Se [P3121], +3% biaxial strain in the (0001) plane, other dimensions held by PBE+D3(BJ) (remark: without LO-TO splitting) → highest-frequency Γ mode without LO–TO splitting 205 cm⁻¹ [measured: unstrained Se (trigonal, P3121): highest zone-centre phonon 29.5 meV, or 238 cm⁻¹ (A1 mode, Raman)]
KScO2 [R-3m], -1.6% (0001) biaxial strain by DFT-PBE (remark: without LO-TO splitting) → highest-frequency Γ mode without LO–TO splitting 522 cm⁻¹
chloromagnesite (MgCl2), +1% (0001) biaxial strain by PBE+D3(BJ) (remark: without LO-TO splitting) → highest-frequency Γ mode without LO–TO splitting 339 cm⁻¹
2H-SiC [P6_3mc], -1.5% (0001) biaxial strain by non-SCC DFTB (tight binding) (remark: without LO-TO splitting) → highest-frequency Γ mode without LO–TO splitting 881 cm⁻¹ [measured: unstrained SiC (3-layer polytype, F-43m): highest zone-centre phonon 795 cm⁻¹ (Raman)]
LaBiRu2O6 [P4/mmm] by PET-OMat-S (machine-learned potential) (remark: without LO-TO splitting) → highest-frequency Γ mode without LO–TO splitting 695 cm⁻¹
WMoO4 [Cmmm] by MACE-MPA-0 (machine-learned potential) (remark: doubtful: it relaxed to a cell whose proportions differ from the given one's by over 8%; without LO-TO splitting) → highest-frequency Γ mode without LO–TO splitting 703 cm⁻¹
AgAuB4C4 [P2/m] by PET-MAD-S 1.6 (machine-learned potential) (remark: without LO-TO splitting) → highest-frequency Γ mode without LO–TO splitting 1048 cm⁻¹
ZrTa [P-3m1] by DFT-PBEsol (remark: without LO-TO splitting) → highest-frequency Γ mode without LO–TO splitting 188 cm⁻¹
KH2PO3S [Cm], +2% biaxial strain in the (100) plane by DFT-PBEsol (remark: without LO-TO splitting) → highest-frequency Γ mode without LO–TO splitting 2309 cm⁻¹
RuSe2 [Pnnm] by DFT-PBEsol (remark: without LO-TO splitting) → highest-frequency Γ mode without LO–TO splitting 289 cm⁻¹
In3P2Sb [P3m1] by PET-OMat-S (machine-learned potential) (remark: without LO-TO splitting) → highest-frequency Γ mode without LO–TO splitting 295 cm⁻¹ [measured: In3P2Sb (alloy, F-43m): highest zone-centre phonon 295 cm⁻¹ (film, room-temperature Raman scattering)]
WMoS2Se2 [P-6m2], external pressure of 6 GPa by GFN1-xTB (tight binding) (remark: without LO-TO splitting) → highest-frequency Γ mode without LO–TO splitting 415 cm⁻¹
Sc2Se2Te, two-dimensional (2D) nanosheet, biaxially strained in plane by +3.6% by MACE-MPA-0+D3(BJ) (machine-learned potential) (remark: without LO-TO splitting) → highest-frequency Γ mode without LO–TO splitting 262 cm⁻¹
ordered PdSe0.5Te0.5 [P-6m2] by PET-MAD-S 1.6 (machine-learned potential) (remark: without LO-TO splitting) → highest-frequency Γ mode without LO–TO splitting 165 cm⁻¹
InN, -0.5% uniaxial strain parallel to [0001] by AM05 (remark: without LO-TO splitting) → highest-frequency Γ mode without LO–TO splitting 561 cm⁻¹ [measured: InN (F-43m): highest zone-centre phonon 457 cm⁻¹ (film, Raman scattering)]
ZrSiO4 [P2_12_12] by DFT-PBEsol (remark: without LO-TO splitting) → highest-frequency Γ mode without LO–TO splitting 801 cm⁻¹ [measured: ZrSiO4 (zircon, tetragonal, I41/amd): highest zone-centre phonon 1008 cm⁻¹ (Raman spectroscopy)]
WTiSe4, sheet by optB88-vdW (remark: without LO-TO splitting) → highest-frequency Γ mode without LO–TO splitting 302 cm⁻¹
Mn2OSe [P-4m2] by PET-OMat-S (machine-learned potential) (remark: without LO-TO splitting) → highest-frequency Γ mode without LO–TO splitting 354 cm⁻¹
wurtzite GaAs by DFT-PBE (remark: without LO-TO splitting) → highest-frequency Γ mode without LO–TO splitting 254 cm⁻¹ [measured: GaAs (P63mc): highest zone-centre phonon 267 cm⁻¹ (nanostructure, Raman scattering at room temperature)]
AgIn [P4/mmm] by PET-OMat-S (machine-learned potential) (remark: without LO-TO splitting) → highest-frequency Γ mode without LO–TO splitting 118 cm⁻¹
KLiTa2O6 [R3] by revPBE (remark: without LO-TO splitting) → highest-frequency Γ mode without LO–TO splitting 910 cm⁻¹
YSc3Ga3N7 [R3m] by PET-OMAD-S (machine-learned potential) (remark: without LO-TO splitting) → highest-frequency Γ mode without LO–TO splitting 652 cm⁻¹
layered hexagonal AlN [P63/mmc], +1.5% biaxial strain in the (10-10) plane, other dimensions held by DFT-PBE (remark: without LO-TO splitting) → highest-frequency Γ mode without LO–TO splitting 651 cm⁻¹ [measured: AlN (F-43m): highest zone-centre phonon 646 cm⁻¹ (film, infrared spectroscopic ellipsometry)]
SnSSe [P-3m1] by PBE+D3(BJ) (remark: without LO-TO splitting) → highest-frequency Γ mode without LO–TO splitting 321 cm⁻¹